1. ThO2 (Fm-3m), at 3 GPa: HSE06 theoretical E_g 6.18 eV [expt.: ThO2 (fluorite (cubic), Fm-3m) at ambient pressure: band gap = 5.4 eV (single crystal, spectroscopic ellipsometry)]
2. Sr₂GeO₄ (I4/mmm, no. 139): HSE06 theoretical E_g 4.61 eV
3. TaAu (P4/nmm, no. 129), -2.4% uniaxial strain along [100]: HSE06 theoretical E_g 0.00 eV
4. Bi2AlGaO6 (Cm): HSE06 theoretical E_g 3.41 eV
5. CaCu4As2 (R-3m), +4.5% shear strain between [0001] and [1-100]: r2SCAN+SOC theoretical E_g 0.00 eV
6. LaRh₂B₂O (I4/mmm, no. 139), +1.5% shear strain between [110] and [001]: PBEsol+DMFT theoretical E_g 0.00 eV
7. PtPdSe₄ (P2₁/c, no. 14), +4.5% biaxial strain in the (001) plane, other dimensions held: HSE06 theoretical E_g 0.68 eV
8. cinnabar-type CdTe (P3121), +0.5% uniaxial strain along [1-100]: mBJ theoretical E_g 1.01 eV [expt.: unstrained CdTe (F-43m): band gap = 1.56 eV (bulk)]